With PET-MAD-S 1.6 (machine-learned potential), we obtain for Ba<sub>2</sub>ZrTiO<sub>6</sub> in #123 (+2% strain applied along the [110] axis) a cell volume per atom of 13.9 Å³ per atom.

With DFT-PBEsol, we obtain for NiCuAl<sub>2</sub> in #123 a cell volume per atom of 12.2 Å³ per atom.

Experimentally, CoFe (Pm-3m) has a volume of 11.66 Å³/atom (diffraction). With revPBE, we obtain for CoFe in #65 a cell volume per atom of 11.8 Å³ per atom.

As measured, Ag2F (P-3m1) has a volume of 14.56 Å³/atom (diffraction). With revPBE+D3(BJ), we obtain for silver subfluoride (Ag<sub>2</sub>F) in #164 a cell volume per atom of 14.6 Å³ per atom.

With DFT-r2SCAN, we obtain for ZrNbAg2 in Amm2 a cell volume per atom of 18.6 Å³ per atom.

Experimentally, SiO2 (P6222) has a volume of 13.23 Å³/atom (diffraction). With PET-MAD-S 1.6 (machine-learned potential), we obtain for silica in #180 a cell volume per atom of 13.7 Å³ per atom.

Measurements on HfO2 (P21/c) find a volume of 11.53 Å³/atom (diffraction). Calculations on t-hafnium oxide with vdW-DF2 yield a cell volume per atom of 12.0 Å³ per atom.

Calculations on RuRhAl<sub>2</sub> in #6 with DFT-r2SCAN yield a cell volume per atom of 13.2 Å³ per atom.

With DFT-PBE, we obtain for Sn<sub>2</sub>GePb<sub>2</sub> in #160 a cell volume per atom of 36.9 Å³ per atom.

Calculations on Al$_{2}$YLuO$_{6}$ in P4/mmm, no. 123 (at 4.5 GPa) with SevenNet-0 (machine-learned potential) yield a cell volume per atom of 9.9 Å³ per atom.

With SevenNet-l3i5 (machine-learned potential), we obtain for Tl3RuF6 in Fm-3m a cell volume per atom of 20.3 Å³ per atom.

In experiments on ZnS (P63mc), the volume is 19.81 Å³/atom (diffraction). Calculations on wurtzite zinc sulfide in #186 with r2SCAN+D3(BJ) yield a cell volume per atom of 19.2 Å³ per atom.

With DFT-PBEsol, we obtain for ZrV<sub>5</sub>CN<sub>5</sub> in #156 ((0001) biaxial strain, ε = +1%) a cell volume per atom of 9.1 Å³ per atom.

Measurements on NiSb (P63/mmc) find a volume of 17.28 Å³/atom (diffraction). With DFT-r2SCAN, we obtain for nickel antimonide in #216 a cell volume per atom of 22.6 Å³ per atom.

With PET-OMAD-S (machine-learned potential), we obtain for luzonite Ga3AlAs4 in P-43m (at 4 GPa) a cell volume per atom of 21.6 Å³ per atom.

Calculations on Ga<sub>2</sub>AlNSb<sub>2</sub> in #119 with DFT-PBE yield a cell volume per atom of 22.9 Å³ per atom.

With PBEsol+D3(BJ), we obtain for LuGaO<sub>3</sub> in #194 a cell volume per atom of 11.8 Å³ per atom.

Calculations on LaAgSTe in #14 ((010) biaxial strain, ε = +0.8%) with DFT (LDA) yield a cell volume per atom of 24.2 Å³ per atom.

With PET-OMat-S (machine-learned potential), we obtain for GaAlP<sub>2</sub> in #156 a cell volume per atom of 20.9 Å³ per atom.

Experimentally, WC (P-6m2) has a volume of 10.38 Å³/atom (300 K, diffraction). Calculations on zinc-blende tungsten carbide with DFT (LDA) yield a cell volume per atom of 12.5 Å³ per atom.

Calculations on MgNiZn in #74 with SevenNet-l3i5 (machine-learned potential) yield a cell volume per atom of 14.6 Å³ per atom.

With DFT-PBEsol, we obtain for MgScGaO<sub>4</sub> in #160 ((0001) biaxial strain, ε = +3%) a cell volume per atom of 11.6 Å³ per atom.

With rev-vdW-DF2, we obtain for Ga3N2Sb in P3m1 (+1.5% biaxial strain in the (0001) plane) a cell volume per atom of 17.1 Å³ per atom.

With DFT (LDA), we obtain for GaAl<sub>2</sub>Sb<sub>3</sub> in #156 a cell volume per atom of 28.2 Å³ per atom.